Pb3 S1 Se2 (No. 164) | MACE-MPA-0 (machine-learned potential) | B$_0$ 45 GPa
WO$_3$ (tungsten trioxide) (No. 129) | PET-OMAD-S (machine-learned potential) | B$_0$ 173 GPa [measured: WO3 (P21/c): bulk modulus = 27 GPa]
B1 Ga1 In1 P3 (No. 8) | MACE-MPA-0 (machine-learned potential) | B$_0$ 76 GPa
Al1 Mo1 Ti2 (No. 225) | EAM (force field) | B$_0$ 117 GPa
Sb3Al4P4As3 (R3m) | MACE-MPA-0 (machine-learned potential) | B$_0$ 43 GPa
Cu2AlGaO4 (P-3m1) | SevenNet-l3i5 (machine-learned potential) | B$_0$ 164 GPa
Al3 Co1 Cu2 (No. 123) | PET-OMat-S (machine-learned potential) | B$_0$ 133 GPa
NaCl-type gallium nitride | GFN1-xTB (tight binding) | B$_0$ 115 GPa [measured: bulk modulus = 208 GPa (NaCl type, bulk material, high-pressure phase, high-pressure X-ray diffraction)]
SnHfSi2O8 (Pmmm) | MACE-MPA-0 (machine-learned potential) | B$_0$ 227 GPa
CaY (Pm-3m) | MACE-MPA-0 (machine-learned potential) | B$_0$ 28 GPa
As2 Ga1 In2 Sb1 (No. 44) | PET-OMat-S (machine-learned potential) | B$_0$ 47 GPa
Ba1 Hf2 O6 Sr1 (No. 123) | SevenNet-l3i5 (machine-learned potential) | B$_0$ 161 GPa
L12 Pd3Fe (Pm-3m) | PBEsol | B$_0$ 200 GPa [measured: bulk modulus = 188 GPa (atomically ordered cubic (Cu3Au type), single crystal, high-pressure single-crystal neutron diffraction)]
body-centered cubic tungsten | PBEsol | B$_0$ 334 GPa [measured: bulk modulus = 310 GPa (bcc)]
wurtzite cadmium telluride (No. 186) | PBEsol | B$_0$ 41 GPa [measured: CdTe (cubic, F-43m): bulk modulus = 42.4 GPa (298 K)]
isoferroplatinum (FePt$_3$) | MACE-MPA-0 (machine-learned potential) (remark: not the ground state) | B$_0$ 248 GPa
Ag2 Ni1 (No. 71) | PET-OMat-S (machine-learned potential) | B$_0$ 114 GPa
Li (Fm-3m) | MACE-MPA-0 (machine-learned potential) | B$_0$ 13 GPa [measured: Li (Im-3m): bulk modulus = 11.6 GPa (experimental value quoted from Kittel's table)]
Ge3 Si3 Sr10 (No. 22) | PET-OMAD-S (machine-learned potential) | B$_0$ 25 GPa
Co4 Pd1 (No. 63) | MEAM (force field) | B$_0$ 233 GPa
MgLu2Ga (Fm-3m), on the lattice of MgLu2Al | PBEsol | B$_0$ 56 GPa
Mo1 Na2 O6 Sn1 (No. 148) | PBEsol | B$_0$ 139 GPa
B1 In3 P4 (No. 215) | PBEsol | B$_0$ 82 GPa
Bi1 Hf2 Li1 O6 (No. 225) | LDA | B$_0$ 191 GPa